GGA-PBEsol predicts that tetragonal C2 Co1 Fe1 Ni4 Zn2 in #139 (remark: without LO-TO splitting) has a highest zone-center phonon frequency of 853 cm⁻¹.
Experimentally, unstrained NaCl (Fm-3m) has a band gap of 9.0 eV. GW (G0W0 from PBE) gives rock-salt NaCl in Fm-3m (+2.25% biaxial strain in the (110) plane) a computed band gap of 7.8 eV.
r²SCAN+rVV10 gives RuPdAs in F-43m (on the lattice of RuPdP) a density of states within about 0.2 eV of the Fermi level of 0.355 states/eV per atom and a mean Fermi velocity of 7.838 10⁵ m/s.
In the lab, C3H6N8 (P-1) at ambient pressure shows a volume of 8.57 Å³/atom (150 K, diffraction). rVV10 predicts that triclinic C3H6N8 in #2 (at 1.5 GPa) has a volume of 8 Å³ per atom.
GGA-PBEsol gives orthorhombic ordered In0.25Al0.75P in #38 (+2% biaxial strain in the (100) plane) a volume of 22 Å³ per atom.
SevenNet-0 (machine-learned potential) predicts that rhombohedral La1 Ni1 O3 in #167 (+2.4% uniaxial strain along [1-100], other dimensions held) has an energy relative to the unstrained cell of 3.720 meV/atom and a uniaxial stress, positive in tension of 4.247 GPa.
PET-OMat-S (machine-learned potential) gives Ti3Zn5 in Pmmm a bulk modulus of 102 GPa.
r²SCAN gives cubic Ga12 Mo1 in #204 (remark: doubtful) a volume of 18 Å³ per atom.